According to DFT-PBEsol, chalcopyrite cadmium germanium arsenide (+2.4% shear strain between [001] and [110]) has a computed band gap of 0.00 eV. When unstrained CdGeAs2 (I-42d) is measured, the band gap is 0.53 eV.
According to r2SCAN+rVV10, ordered PtSSe₀.₅Te₀.₅ (#6) has a DOS within ~0.4 eV of EF of 0.219 states/eV per atom.
At the DFT (r2SCAN) level, Fe₆Hf₂Ta₃Zr (#65) (remark: without LO-TO splitting) shows a highest-frequency Γ mode without LO–TO splitting of 248 cm⁻¹.
According to DFT-PBEsol, CuGeInS₄ (#82) has a min. optical phonon freq. at Γ (imag. as negative) of 83.86 cm⁻¹.
At the WC level, HgMoO₆Sr₂ (#87) (remark: doubtful: it includes the strain energy of another functional's geometry) shows an E_f of -2.12 eV/atom.
At the hybrid DFT (HSE06) level, KLi2Bi (Pmmn) shows a V/N of 29.1 Å³/atom.
At the PET-OMAD-S (machine-learned potential) level, Al₂AsIn₃N₂P₂ (#8) shows a VRH shear modulus G of 40.63 GPa, a polycrystalline Young's modulus (Hill) of 106.1 GPa, a Γ-point frequency of the computational cell's topmost phonon branch of 681.5 cm⁻¹, a ΔH_mix relative to In₃Al₂N₃P₂ (Cm) and In₃Al₂As₃P₂ (Cm) of 58.23 meV/atom, a Poisson's ratio (Voigt–Reuss–Hill average) of 0.305 and an estimated Vickers hardness (empirical correlation) of 6.136 GPa.
According to RPA@r2SCAN, ClF₂K (#12) (remark: doubtful: it includes the strain energy of another functional's geometry) has an E_f of -1.75 eV/atom.